Calculated properties

According to r2SCAN meta-GGA, In4P3As (Cm, monoclinic) (biaxial ε_∥ = +0.5%, (001) plane) has a lattice constant a of 15.68 Å, a lattice constant b of 4.225 Å, a lattice constant c of 7.265 Å, a density of 4.903 g/cm³, a mean distance to the nearest neighbour of 2.571 Å and a shortest distance from In to its first shell of neighbours of 2.557 Å.
According to DFT (PBE), GaAl2PAs2 (P3m1, trigonal) has a lattice constant a of 4.000 Å, a lattice constant c of 9.807 Å, a density of 3.721 g/cm³, a mean distance to the nearest neighbour of 2.433 Å, a shortest distance from As to its first shell of neighbours of 2.461 Å and a longest distance from As to its first shell of neighbours of 2.484 Å.
According to DFT (PBEsol), NbP (P-6m2) has a lattice constant a of 3.290 Å, a lattice constant c of 3.320 Å, a density of 6.608 g/cm³ and a mean distance to the nearest neighbour of 2.523 Å. Experimentally, NbP (tetragonal, I41md) has a density of 6.5 g/cm³ (298 K).
According to DFT (PBE), LuGaYN3 (Imm2, orthorhombic) has a lattice constant a of 3.297 Å, a lattice constant b of 4.791 Å, a lattice constant c of 9.756 Å, a density of 8.095 g/cm³, a mean distance to the nearest neighbour of 2.268 Å and a shortest distance from Y to its first shell of neighbours of 2.324 Å.
At the DFT (PBEsol) level, layered perovskite Sr2MoO4 (I4/mmm, tetragonal) (uniaxially strained by +1.2% along [110]) shows a lattice constant a of 3.887 Å, a lattice constant c of 12.78 Å, a density of 5.767 g/cm³, a mean distance to the nearest neighbour of 2.116 Å, a shortest distance from Mo to its first shell of neighbours of 1.944 Å and a longest distance from Mo to its first shell of neighbours of 2.092 Å. As measured, unstrained Sr2MoO4 (K2MgF4 type, I4/mmm) has a = 3.92, c = 12.84 Å.
At the PBE+U level, RbZnFeF6 (Imma) shows a lattice constant a of 7.320 Å, a lattice constant b of 7.522 Å and a lattice constant c of 10.60 Å.
At the PBE+D3(BJ) level, Se2S (C2) (-1% biaxial strain in the (001) plane) shows a lattice constant a of 6.826 Å, a lattice constant b of 4.199 Å, a lattice constant c of 4.924 Å, a density of 4.473 g/cm³, a mean distance to the nearest neighbour of 2.272 Å and a shortest distance from Se to its first shell of neighbours of 2.272 Å.
According to DFT (PBE), HfSn3O8 (Cmmm, orthorhombic) has a lattice constant a of 6.836 Å, a lattice constant b of 6.856 Å, a lattice constant c of 6.482 Å, a density of 7.243 g/cm³, a mean distance to the nearest neighbour of 2.091 Å and a shortest distance from Sn to its first shell of neighbours of 2.091 Å.
According to DFT (PBEsol), SrCaSn2O6 (Fm-3m, cubic) (at 5 GPa) has a lattice constant a of 7.993 Å, a density of 5.998 g/cm³, a mean distance to the nearest neighbour of 2.164 Å, a shortest distance from Sn to its first shell of neighbours of 1.998 Å, a longest distance from Sn to its first shell of neighbours of 1.998 Å and a change in volume of -2.855 %.
According to r2SCAN meta-GGA, Ba2SrTi3O9 (Pm, monoclinic) (biaxial ε_∥ = +2.4%, (001) plane) has a lattice constant a of 4.091 Å, a lattice constant b of 4.051 Å, a density of 5.554 g/cm³, a mean distance to the nearest neighbour of 2.084 Å and a shortest distance from Ba to its first shell of neighbours of 2.796 Å.
At the DFT (PBE) level, Mg5ZnO6 (C2/m, monoclinic) (biaxial ε_∥ = +1%, (001) plane) shows a lattice constant a of 10.09 Å, a lattice constant b of 3.046 Å, a lattice constant c of 8.479 Å, a density of 3.988 g/cm³, a mean distance to the nearest neighbour of 2.114 Å and a shortest distance from O to its first shell of neighbours of 2.100 Å.
At the DFT (PBEsol) level, InGaPAs (P3m1, trigonal) (biaxial ε_∥ = -1.6%, (0001) plane) shows a lattice constant a of 3.991 Å, a lattice constant c of 6.795 Å, a density of 5.145 g/cm³, a mean distance to the nearest neighbour of 2.454 Å, a shortest distance from As to its first shell of neighbours of 2.444 Å and a longest distance from As to its first shell of neighbours of 2.547 Å.
According to r2SCAN meta-GGA, Ge2Bi2Te5 (Cm) (+2.25% uniaxial strain along [100]) has a lattice constant a of 14.08 Å, a lattice constant b of 6.168 Å, a lattice constant c of 9.821 Å, a density of 6.535 g/cm³, a mean distance to the nearest neighbour of 2.853 Å and a shortest distance from Bi to its first shell of neighbours of 2.931 Å. In experiments on unstrained Ge2Bi2Te5 (trigonal, P-3m1), the density is 7.244 g/cm³ (calculated from lattice parameters).
At the DFT (PBE) level, MgCdZn2O4 (P3m1, trigonal) (biaxial ε_∥ = +2.25%, (11-20) plane) shows a lattice constant a of 3.390 Å, a lattice constant c of 11.24 Å, a density of 5.035 g/cm³, a mean distance to the nearest neighbour of 2.031 Å, a shortest distance from O to its first shell of neighbours of 1.996 Å and a longest distance from O to its first shell of neighbours of 2.267 Å.
According to rev-vdW-DF2, Ga2B2N3P (Pmm2, orthorhombic) has a lattice constant a of 2.764 Å, a lattice constant b of 6.031 Å, a lattice constant c of 5.824 Å, a density of 4.002 g/cm³ and a mean distance to the nearest neighbour of 1.624 Å.
According to r2SCAN meta-GGA, HgZnS2 (P3m1, trigonal) (at 3 GPa) has a lattice constant a of 3.905 Å, a lattice constant c of 19.70 Å, a density of 6.320 g/cm³, a mean distance to the nearest neighbour of 2.364 Å, a shortest distance from Zn to its first shell of neighbours of 2.285 Å and a longest distance from Zn to its first shell of neighbours of 2.362 Å.
At the DFT (PBEsol) level, Ti8Si5Ge3 (P2/m, monoclinic) shows a lattice constant a of 4.326 Å, a lattice constant b of 3.616 Å, a lattice constant c of 15.10 Å, a density of 5.227 g/cm³, a mean distance to the nearest neighbour of 2.602 Å and a β of the conventional cell of 94.35 °.
At the DFT (PBEsol) level, PbSi7C8 (P3m1, trigonal) (at 10 GPa) shows a lattice constant a of 3.100 Å, a lattice constant c of 20.52 Å, a density of 4.860 g/cm³, a mean distance to the nearest neighbour of 1.872 Å, a shortest distance from Pb to its first shell of neighbours of 2.093 Å and a longest distance from Pb to its first shell of neighbours of 2.236 Å.
At the DFT (PBEsol) level, Sc3YB2N6 (Cm) shows a lattice constant a of 12.18 Å, a lattice constant b of 3.634 Å, a lattice constant c of 8.032 Å, a density of 3.154 g/cm³, a mean distance to the nearest neighbour of 1.686 Å and a β of the conventional cell of 102.6 °.
According to DFT (PBEsol), GaP (R-3m, rhombohedral) (biaxial ε_∥ = +1.5%, (0001) plane) has a lattice constant a of 3.885 Å, a lattice constant c of 18.98 Å, a density of 4.045 g/cm³, a mean distance to the nearest neighbour of 2.300 Å, a shortest distance from Ga to its first shell of neighbours of 2.393 Å and a longest distance from Ga to its first shell of neighbours of 2.451 Å. Measurements on unstrained GaP (cubic, F-43m) find a density of 4.138 g/cm³ (300 K).
According to DFT (PBE), Fe2Co3PdNi2 (Pmm2, orthorhombic) has a lattice constant a of 3.616 Å, a lattice constant b of 3.644 Å, a lattice constant c of 7.110 Å, a density of 9.079 g/cm³, a mean distance to the nearest neighbour of 2.500 Å and a shortest distance from Co to its first shell of neighbours of 2.474 Å.
According to DFT (PBE), WO3 (Pm-3m) (-1.2% uniaxial strain along [111]) has a lattice constant a of 3.823 Å, a density of 6.889 g/cm³, a mean distance to the nearest neighbour of 1.912 Å, a shortest distance from W to its first shell of neighbours of 1.912 Å, a longest distance from W to its first shell of neighbours of 1.912 Å and a mean transverse strain of 0.440 %. In experiments on unstrained WO3 (P21/c), the density is 7.16 g/cm³ (crystalline, approximate). In experiments on unstrained WO3 (Pm-3m), a = 3.772 Å (powder).
According to rev-vdW-DF2, CdGe2SiTe5 (P3m1, trigonal) (biaxial ε_∥ = -1.6%, (0001) plane) has a lattice constant a of 4.068 Å, a lattice constant c of 16.93 Å, a density of 6.322 g/cm³, a mean distance to the nearest neighbour of 2.871 Å, a shortest distance from Si to its first shell of neighbours of 2.760 Å and a longest distance from Si to its first shell of neighbours of 2.998 Å.
At the PBE+D3(BJ) level, W3S5Se (Cm, monoclinic) (biaxial ε_∥ = +2%, (001) plane) shows a lattice constant a of 5.612 Å, a lattice constant b of 9.720 Å, a lattice constant c of 6.339 Å, a density of 7.944 g/cm³, a mean distance to the nearest neighbour of 2.433 Å and a shortest distance from S to its first shell of neighbours of 2.418 Å.
According to DFT (PBE), Mg6ZnS7 (R-3m, rhombohedral) (biaxial ε_∥ = -2.25%, (0001) plane) has a lattice constant a of 3.604 Å, a lattice constant c of 63.93 Å, a density of 3.017 g/cm³, a mean distance to the nearest neighbour of 2.574 Å, a shortest distance from S to its first shell of neighbours of 2.542 Å and a longest distance from S to its first shell of neighbours of 2.593 Å.
According to DFT (PBEsol), Ba2Cu2PSb (P-6m2, hexagonal) (biaxial ε_∥ = -1%, (0001) plane) has a lattice constant a of 4.305 Å, a lattice constant c of 9.453 Å, a density of 6.070 g/cm³, a mean distance to the nearest neighbour of 2.766 Å, a shortest distance from Ba to its first shell of neighbours of 3.327 Å and a longest distance from Ba to its first shell of neighbours of 3.535 Å.
According to r2SCAN meta-GGA, CoPt2NiSi2 (R3m) (at 3 GPa) has a lattice constant a of 4.066 Å, a lattice constant c of 17.63 Å, a density of 11.13 g/cm³, a mean distance to the nearest neighbour of 2.306 Å, a shortest distance from Si to its first shell of neighbours of 2.224 Å and a longest distance from Si to its first shell of neighbours of 2.832 Å.
At the DFT (PBE) level, KAlMo2O8 (P-3m1) (+1.2% biaxial strain in the (0001) plane) shows a lattice constant a of 5.676 Å, a lattice constant c of 7.256 Å, a density of 3.166 g/cm³, a mean distance to the nearest neighbour of 1.882 Å, a shortest distance from K to its first shell of neighbours of 2.961 Å and a longest distance from K to its first shell of neighbours of 3.828 Å. In the lab, unstrained KAlMo2O8 (P-3m1) shows a = 5.545, c = 7.07 Å (X-ray diffraction) and a density of 3.42 g/cm³ (directly measured density).
At the PBE+U level, CuVGe2O6 (C2/c, monoclinic) shows a lattice constant a of 9.963 Å, a lattice constant b of 9.196 Å, a lattice constant c of 5.467 Å and a β of the conventional cell of 107.1 °.
According to DFT (PBE), SrPbRu2O6 (I-42m, tetragonal) (biaxial ε_∥ = +1%, (001) plane) has a lattice constant a of 5.624 Å, a lattice constant c of 8.000 Å, a density of 7.783 g/cm³, a mean distance to the nearest neighbour of 2.124 Å, a shortest distance from Sr to its first shell of neighbours of 2.580 Å and a longest distance from Sr to its first shell of neighbours of 2.812 Å.
According to DFT (PBEsol), LiAg7O4 (C2/m) (+1.5% biaxial strain in the (100) plane) has a lattice constant a of 6.210 Å, a lattice constant b of 6.897 Å, a lattice constant c of 9.271 Å, a density of 6.909 g/cm³, a mean distance to the nearest neighbour of 1.977 Å and a shortest distance from Ag to its first shell of neighbours of 2.034 Å.
At the r2SCAN meta-GGA level, ScAu2 (P6/mmm, hexagonal) (at 3 GPa) shows a lattice constant a of 4.613 Å, a density of 13.16 g/cm³ and a mean distance to the nearest neighbour of 2.777 Å.